Simulation summary

ordered GaAs₀.₇₅P₀.₂₅ [Pmm2, no. 25] | GFN1-xTB (tight binding) | softest optical mode frequency at q = 0 (negative if unstable) 60.92 1/cm
TiMoAl₆ [P4/mmm, no. 123], +2% axial strain along [001] at fixed cross-section | DFT (PBE) | density of states at the Fermi level 0.368 states/eV per atom | energy relative to the unstrained structure 4.503 meV/atom | tension-positive uniaxial stress 4.698 GPa
pre-perovskite PbTiO3 [I4/m] | DFT (PBE) | directional harmonic mean hole mass ⟨1/mh*⟩⁻¹ 1.221 m_0
NbWS4 [P-6m2] | PBE+D3(BJ) | volume 18.0 Å3/atom
h-BN [P6₃/mmc, no. 194], -1% isotropic strain within the (0001) plane | rev-vdW-DF2 | strain along the (0001) plane normal -0.159 %
ZrWO₅ [I4mm, no. 107], under 10 GPa | DFT (PBEsol) | calculated minimum direct band gap 1.667 eV
H₂Sb₂ZrO₆ [P-3m1, no. 164] | PBE+D3(BJ) | average electron effective mass 0.64 m_0
HfIr3 [Pm-3m] | DFT (PBE) | B0 278 GPa; vs measured: bulk modulus = 279 GPa (powder, high-pressure X-ray diffraction)
Pb₄SSeTe₂ [Pmm2, no. 25], +0.8% isotropic strain within the (001) plane | PET-MAD-S 1.6 (machine-learned potential) | volume 32.0 Å3/atom
Pb₃S₂Se [P31m, no. 157] | r2SCAN meta-GGA | directional harmonic mean hole mass ⟨1/mh*⟩⁻¹ 0.256 m_0
ordered Ge₀.₁₂₅Si₀.₈₇₅ [P-43m, no. 215] | PW91 (remark: without LO-TO splitting) | highest optical phonon frequency at Γ 486 1/cm
V6BC3 [P-3m1] | DFT (PBE) | volume 10.4 Å3/atom